BaMg4Si3 (P4/mmm): theory against experiment

Lattice constant a
- calculated, PBE: 4.626 Å
- calculated, PBEsol: 4.577 Å
- expt.: 4.612 Å (293 K, diffraction)

Lattice constant c
- calculated, PBEsol: 8.539 Å
- calculated, PBE: 8.605 Å
- expt.: 8.615 Å

Volume
- calculated, PET-MAD-S 1.6 (machine-learned potential): 22.75 Å³/atom
- calculated, PET-OMAD-S (machine-learned potential): 22.41 Å³/atom
- calculated, r2SCAN: 22.82 Å³/atom
- calculated, PBE: 22.97 Å³/atom
- calculated, SevenNet-l3i5 (machine-learned potential): 23.05 Å³/atom
- calculated, PBEsol: 22.36 Å³/atom
- calculated, r2SCAN+rVV10: 22.65 Å³/atom
- expt.: 22.90 Å³/atom (293 K, diffraction)